Simulation summary

rock-salt sodium chloride, uniaxial [111] strain of +1.5% / GW (G0W0@PBE) / calculated direct band gap 8.063 eV; vs measured: unstrained NaCl (Fm-3m): band gap = 8.7 eV (single crystal, direct)
gallium nitride (P-6m2) / rev-vdW-DF2 / GH 44.51 GPa / Young's modulus (Voigt–Reuss–Hill average) 113.9 GPa / C11 402.3 GPa / C12 206.3 GPa / C13 18.29 GPa; vs measured: GaN (P63mc): shear modulus = 123 GPa (isotropic average of measured elastic constants); GaN (wurtzite, P63mc): Young's modulus = 287 GPa